When CoRu3Sc2 [R-3m, rhombohedral] is calculated with r²SCAN, the DOS within ~0.2 eV of E_F is 0.713 states/eV per atom, the spin polarization near the Fermi level is -24.64 %, the Hill shear modulus is 52.20 GPa, the Hill Young's modulus E_H is 143.0 GPa, the elastic tensor component C11 is 268.5 GPa and the elastic tensor component C12 is 185.9 GPa.
When zinc oxide [I4/m, tetragonal] is calculated with PET-OMat-S (machine-learned potential), the average volume per atom is 14.7 Å³ per atom. When ZnO (P63mc) is measured, the volume is 11.90 Å³/atom (293 K, diffraction).
When AlCo2RuC [P4/mmm, tetragonal] is calculated with optPBE-vdW, the DOS within ~0.2 eV of E_F is 0.517 states/eV per atom, the spin polarization near the Fermi level is -20.37 %, the maximum local spin moment is 0.490 μB, the spin-orbit-induced magnetic anisotropy energy (positive for an easy axis) is -0.007 meV/atom, the volumetric magnetocrystalline anisotropy K_mc (positive for easy axis, negative for easy plane) is -0.103 MJ/m³ and the orbital magnetic moment μ_L of the most magnetic species is -0.004 μB.
When Pt2NiPdS8 [P-1] is calculated with SG4, the computed band-gap energy is 0.00 eV.
When C10H8N6 [P21, monoclinic] is calculated with LDA, the effective mass of electrons is 3.20 m0.
When PtCo6Ge4 [P3m1, trigonal] (-1.5% biaxial strain in the (0001) plane) is calculated with GGA-PBEsol, the unit cell dimension a is 3.890 Å, the lattice constant c is 10.59 Å, the crystal density is 10.04 g/cm³, the average nearest-neighbor distance ⟨d_NN⟩ is 2.328 Å, the minimum first-shell distance around Co is 2.249 Å and the first-shell Co bond distance (max.) is 3.101 Å.
When Pu3Ge [P4mm, tetragonal] is calculated with rev-vdW-DF2, the net magnetic moment μ is 0.00 μB/atom.
We ran GGA-PBEsol on RuMnHf4 [Pmmn, orthorhombic] and found that its ΔE_f is -0.30 eV per atom.
When TiMn [P4/nmm] is calculated with BEEF-vdW (remark: doubtful: it relaxed to a cell whose proportions differ from the given one's by over 8%), the average volume per atom is 13.6 Å³ per atom.
We ran r²SCAN+rVV10 on Pd2S3 [R-3m, rhombohedral] and found that its DOS within ~0.2 eV of E_F is 0.538 states/eV per atom, its Hill shear modulus is 35.93 GPa, its Hill Young's modulus E_H is 93.61 GPa, its elastic tensor component C11 is 141.7 GPa, its elastic tensor component C12 is 73.19 GPa and its elastic tensor component C13 is 52.81 GPa.
We ran AM05 on Al4Ni3Rh [P4/mmm, tetragonal] and found that its ΔE_f is -0.74 eV per atom.
We ran PET-OMat-S (machine-learned potential) on Fe2MnSi3 [Cmmm, orthorhombic] (remark: without LO-TO splitting) and found that its highest-frequency Γ mode without LO–TO splitting is 444 cm-1.